DFT results

When gamma′-TaCo₃ (uniaxial strain ε = -3% along [111]) is calculated with EAM (force field), the average volume per atom is 12.2 Å3/atom. In the lab, unstrained TaCo3 (Pm-3m) shows a volume of 12.36 Å³/atom (diffraction).

We ran PET-OMAD-S (machine-learned potential) on Sr2Mg2ZnHg3Si4 (P1) (remark: doubtful) and found that its vt (polycrystal) is 1.956 km/s and its elastic Debye temperature θD is 234.1 K.